Crystal	Symmetry	Functional	μ$_{spin}$(Yb) [Bohr magnetons]	observed
YbAs	Fm-3m, #225	r²SCAN-L	0.00	ordered moment 0.82 μB (for Yb)
xenotime YbPO$_{4}$	-	LDA	0.83	-
NaYbS2	R-3m	revTPSS	0.65	-
YbVO4	I41/amd	vdW-DF-cx	0.82	-
YbAgGe	P-62m, #189	r²SCAN	0.36	ordered moment 1.62 μB (for Yb, neutron diffraction)
KYbW$_{2}$O$_{8}$	C2/c, #15	r²SCAN+D3	0.96	-
KYbSiS$_{4}$	P2$_{1}$, #4	AM05	0.55	-